{"formula": "orthorhombic Al4CoNiPt2", "sg": "Amm2", "xc": "PET-OMat-S (machine-learned potential)", "remark": "without LO-TO splitting", "highest Γ-point phonon frequency [cm^-1]": 362}
{"formula": "trigonal ordered In0.5Ga0.5N", "sg": "P3m1", "xc": "DFT (PBEsol)", "remark": "without LO-TO splitting", "highest Γ-point phonon frequency [cm^-1]": 646}
{"formula": "rhombohedral Co3GeIrSi3", "sg": "R3", "case": "P = 3 GPa", "xc": "SevenNet-l3i5 (machine-learned potential)", "remark": "without LO-TO splitting", "highest Γ-point phonon frequency [cm^-1]": 404}
{"formula": "tetragonal O4ScTa", "sg": "P-4m2", "xc": "DFT (PBE)", "remark": "without LO-TO splitting", "highest Γ-point phonon frequency [cm^-1]": 665}
{"formula": "hexagonal CdZn2", "sg": "P6/mmm", "xc": "PET-OMAD-S (machine-learned potential)", "remark": "without LO-TO splitting", "highest Γ-point phonon frequency [cm^-1]": 181}
{"formula": "rhombohedral ordered Sn0.2Si0.8C", "sg": "R3m", "xc": "DFT (PBE)", "remark": "without LO-TO splitting", "highest Γ-point phonon frequency [cm^-1]": 902}
{"formula": "rhombohedral Al2NP", "sg": "R3m", "case": "+3% biaxial strain parallel to (0001), zero out-of-plane strain", "xc": "DFT (LDA)", "remark": "without LO-TO splitting", "highest Γ-point phonon frequency [cm^-1]": 632}
{"formula": "cubic ordered CdTe0.75Se0.25", "sg": "P-43m", "case": "biaxially strained by -3% in the (111) plane", "xc": "PET-OMAD-S (machine-learned potential)", "remark": "without LO-TO splitting", "highest Γ-point phonon frequency [cm^-1]": 179}
{"formula": "rhombohedral ordered InSe0.5S0.5", "sg": "R3m", "case": "P = 6 GPa", "xc": "DFT (LDA)", "remark": "without LO-TO splitting", "highest Γ-point phonon frequency [cm^-1]": 298}
{"formula": "rhombohedral SSe2Te2Zn5", "sg": "R3m", "xc": "SevenNet-l3i5 (machine-learned potential)", "remark": "without LO-TO splitting", "highest Γ-point phonon frequency [cm^-1]": 288}
{"formula": "cubic La2O6RuSb", "sg": "Fm-3m", "xc": "SevenNet-0 (machine-learned potential)", "remark": "without LO-TO splitting", "highest Γ-point phonon frequency [cm^-1]": 539}
{"formula": "tetragonal O5SnW", "sg": "I4mm", "xc": "DFT (PBEsol)", "remark": "without LO-TO splitting", "highest Γ-point phonon frequency [cm^-1]": 1017}
{"formula": "trigonal Cr2MoN4Zr", "sg": "P3m1", "xc": "PET-OMat-S (machine-learned potential)", "remark": "not the ground state; without LO-TO splitting", "highest Γ-point phonon frequency [cm^-1]": 638}
{"formula": "tetragonal N2PSbSr6", "sg": "P4/mmm", "xc": "DFT (PBEsol)", "remark": "without LO-TO splitting", "highest Γ-point phonon frequency [cm^-1]": 433}
{"formula": "TaNb5N6", "sg": "Imm2", "xc": "SevenNet-0 (machine-learned potential)", "remark": "without LO-TO splitting", "highest Γ-point phonon frequency [cm^-1]": 588}
{"formula": "rhombohedral Ag4PbSb2", "sg": "R-3m", "xc": "PET-MAD-S 1.6 (machine-learned potential)", "remark": "without LO-TO splitting", "highest Γ-point phonon frequency [cm^-1]": 133}
{"formula": "PtTe2", "sg": "P-3m1", "case": "+2% uniaxial strain along [0001]", "xc": "r²SCAN+D3(BJ)", "remark": "without LO-TO splitting", "highest Γ-point phonon frequency [cm^-1]": 171}
{"formula": "cubic ordered CdTe0.25S0.75", "sg": "P-43m", "case": "+2.4% strain applied along the [111] axis", "xc": "DFT (PBEsol)", "remark": "without LO-TO splitting", "highest Γ-point phonon frequency [cm^-1]": 264}
{"formula": "PbLaTi2O6", "sg": "R32", "xc": "PET-OMat-S (machine-learned potential)", "remark": "without LO-TO splitting", "highest Γ-point phonon frequency [cm^-1]": 658}
{"formula": "trigonal ordered Ge0.625Si0.375", "sg": "P3m1", "case": "+1.5% biaxial strain parallel to (0001), zero out-of-plane strain", "xc": "PET-MAD-S 1.6 (machine-learned potential)", "remark": "without LO-TO splitting", "highest Γ-point phonon frequency [cm^-1]": 393}
{"formula": "wurtzite CdS", "case": "[0001]–[1-100] shear strain: +2.25%", "xc": "DFT (PBEsol)", "remark": "without LO-TO splitting", "highest Γ-point phonon frequency [cm^-1]": 295, "experiment": "CdS (F-43m): highest zone-centre phonon = 246 cm⁻¹ (film, 4.1 nm, 100 K, in situ resonant Raman)"}
{"formula": "CdCl2", "case": "two-dimensional crystal", "xc": "DFT (PBE)", "remark": "without LO-TO splitting", "highest Γ-point phonon frequency [cm^-1]": 222}
{"formula": "NbSe2", "case": "sheet", "xc": "DFT (PBE)", "remark": "without LO-TO splitting", "highest Γ-point phonon frequency [cm^-1]": 285}
{"formula": "trigonal AlAs3Ga2", "sg": "P3m1", "xc": "DFT (LDA)", "remark": "without LO-TO splitting", "highest Γ-point phonon frequency [cm^-1]": 372}
{"formula": "cubic MoTaW2", "sg": "F-43m", "case": "constrained to the TaNbW2 lattice", "xc": "DFT (PBEsol)", "remark": "without LO-TO splitting", "highest Γ-point phonon frequency [cm^-1]": 220}
{"formula": "rhombohedral HfO2Sr", "sg": "R3m", "xc": "MACE-MPA-0 (machine-learned potential)", "remark": "without LO-TO splitting", "highest Γ-point phonon frequency [cm^-1]": 536}
{"formula": "CuGa5Se8", "sg": "F-43m", "xc": "SevenNet-l3i5 (machine-learned potential)", "remark": "without LO-TO splitting", "highest Γ-point phonon frequency [cm^-1]": 236}
{"formula": "trigonal CdPbSeTe", "sg": "P3m1", "case": "constrained to the CdHgSeTe lattice", "xc": "MACE-MPA-0 (machine-learned potential)", "remark": "without LO-TO splitting", "highest Γ-point phonon frequency [cm^-1]": 167}
{"formula": "C40 CrSi2", "xc": "DFT (r2SCAN)", "remark": "without LO-TO splitting", "highest Γ-point phonon frequency [cm^-1]": 491, "experiment": "highest zone-centre phonon = 456 cm⁻¹ (single crystal, 295 K, circularly polarised Raman)"}
{"formula": "tetragonal ILaO", "sg": "P4/nmm", "xc": "DFT (PBEsol)", "remark": "without LO-TO splitting", "highest Γ-point phonon frequency [cm^-1]": 457}
{"formula": "cubic HgY", "sg": "Pm-3m", "case": "biaxially strained by +2% in the (001) plane", "xc": "PET-OMat-S (machine-learned potential)", "remark": "without LO-TO splitting", "highest Γ-point phonon frequency [cm^-1]": 86}
{"formula": "trigonal ordered AlP0.5Sb0.5", "sg": "P3m1", "xc": "DFT (PBEsol)", "remark": "without LO-TO splitting", "highest Γ-point phonon frequency [cm^-1]": 411}